DFT results

compound	symmetry	functional	remark	result	experiment
ordered Zr₀.₇₅Ti₀.₂₅O₂	I-42m, tetragonal	DFT-HSE06	-	calculated smallest direct gap 5.22 eV	-
Cu₃Au₃Nb₂Se₈	R3m, rhombohedral	DFT-HSE06	-	calculated smallest direct gap 1.83 eV; mass per unit volume 6.39 g/cm3; formation energy ΔEcp relative to the most competing phases 11 meV/atom	-
Ta2VO6	P42/mnm	DFT-HSE06	-	calculated smallest direct gap 1.63 eV; mass per unit volume 8.11 g/cm3; formation energy ΔEcp relative to the most competing phases -45 meV/atom	-
CsI₂Cl	P6₃/mmc, hexagonal	HSE06+D3	-	calculated smallest direct gap 2.50 eV; calculated Eg (with SOC) 2.03 eV; mass per unit volume 4.70 g/cm3; formation energy ΔEcp relative to the most competing phases 71 meV/atom	-
LiBeAlO₃	R3m, rhombohedral	DFT-HSE06	-	calculated smallest direct gap 8.81 eV	-
anatase HfO2	I41/amd	PBE0	-	calculated smallest direct gap 7.15 eV; mass per unit volume 8.29 g/cm3; formation energy ΔEcp relative to the most competing phases 11 meV/atom	HfO2 (phase not stated): smallest direct gap = 5.9 eV; HfO2 (tetragonal, P42/nmc): density = 10.01 g/cm³ (theoretical density)
TlTbF₄	P3m1, trigonal	DFT-HSE06	4f levels left out	calculated smallest direct gap 5.29 eV	-
ordered W₀.₅Mo₀.₅S₂	Pmma, orthorhombic	DFT-HSE06	-	calculated smallest direct gap 2.05 eV	W0.5Mo0.5S2 (alloy, P63/mmc): smallest direct gap = 1.85 eV (photoluminescence)
Cd2AsI	I-42d	DFT-HSE06	-	calculated smallest direct gap 1.52 eV	-
Ag2SiSeS2	Cmc21	DFT-HSE06	-	calculated smallest direct gap 2.36 eV; calculated Eg (with SOC) 2.14 eV	-
gamma-germanium(II) telluride	Pnma, orthorhombic	DFT-HSE06	-	calculated smallest direct gap 0.60 eV; calculated Eg (with SOC) 0.51 eV	GeTe (R3m): optical gap = 0.8 eV (crystalline, approximate absorption edge, probably Burstein-shifted above the true gap)
SrSnIr₂O₆	C2/m, monoclinic	DFT-HSE06	-	calculated smallest direct gap 3.21 eV; mass per unit volume 7.80 g/cm3; formation energy ΔEcp relative to the most competing phases 52 meV/atom	-
BeIr₂Se₄	Fd-3m, cubic	DFT-HSE06	-	calculated smallest direct gap 1.38 eV	-
osarsite (OsAsS)	P21/c	DFT-HSE06	-	calculated smallest direct gap 2.22 eV; calculated Eg (with SOC) 1.75 eV; mass per unit volume 10.20 g/cm3; formation energy ΔEcp relative to the most competing phases -31 meV/atom	optical gap = 1.3 eV (298 K, approximate value, diffuse reflectance), density = 10.03 g/cm³ (arsenopyrite type, 298 K, X-ray density)
stibiotantalite (TaSbO₄)	-	DFT-HSE06	-	calculated smallest direct gap 4.16 eV; calculated Eg (with SOC) 4.08 eV	band gap = 3.7 eV (powder, diffuse reflectance)
PtSeS	F-43m, cubic	DFT-HSE06	-	calculated smallest direct gap 1.83 eV	-
ordered NaSr₀.₅Ca₀.₅HgBi	I-42d, tetragonal	DFT-HSE06	-	calculated smallest direct gap 0.47 eV	-
HgSi₂O₅	Pbcn, orthorhombic	r2SCAN0	-	calculated smallest direct gap 6.42 eV; mass per unit volume 4.80 g/cm3; formation energy ΔEcp relative to the most competing phases 32 meV/atom	-
lead chloroiodide (PbICl)	Pnma, orthorhombic	DFT-HSE06	-	calculated smallest direct gap 3.61 eV; calculated Eg (with SOC) 2.77 eV	-
Al₂SnTe	I-42d, tetragonal	DFT-HSE06	-	calculated smallest direct gap 1.74 eV; mass per unit volume 4.11 g/cm3; formation energy ΔEcp relative to the most competing phases 74 meV/atom	-
MgZnWO₄F₂	P2/c, monoclinic	r2SCANh	-	calculated smallest direct gap 4.47 eV; calculated Eg (with SOC) 4.41 eV; mass per unit volume 6.41 g/cm3; formation energy ΔEcp relative to the most competing phases 11 meV/atom	-
NaCaBrCl4	Pnma	HSEsol	-	calculated smallest direct gap 3.80 eV; calculated Eg (with SOC) 3.63 eV; mass per unit volume 2.27 g/cm3; formation energy ΔEcp relative to the most competing phases 41 meV/atom	-
WSBr	F-43m, cubic	DFT-HSE06	-	calculated smallest direct gap 1.93 eV	-
MgZn4O5	Imm2	DFT-r2SCAN	-	calculated smallest direct gap 1.56 eV	Zn0.8Mg0.2O (alloy, Fm-3m): smallest direct gap = 4.73 eV (film, abstract says band gap)
Sc₄C₃	I-43d, cubic	DFT-HSE06	-	calculated smallest direct gap 1.01 eV	-
LuSbS₃	Pnma, orthorhombic	DFT-HSE06	-	calculated smallest direct gap 1.91 eV	-
BeAs2	C2/c	DFT-HSE06	-	calculated smallest direct gap 1.01 eV	-
ZnBeSeS	R3m	DFT-HSE06	-	calculated smallest direct gap 3.99 eV	-
molybdenum(IV) sulfide (MoS₂)	P6₃/mmc, hexagonal	DFT (LDA)	-	calculated smallest direct gap 1.76 eV	-
Cs2K4Pd3C6	P31m	DFT-HSE06	-	calculated smallest direct gap 2.42 eV	-
PbAl₆P₆Se₂S₂₄	P1, triclinic	DFT-HSE06	-	calculated smallest direct gap 2.29 eV	-
lithium metatitanate (Li₂TiO₃)	Cmc2₁, orthorhombic	r2SCAN+U	-	calculated smallest direct gap 4.69 eV	-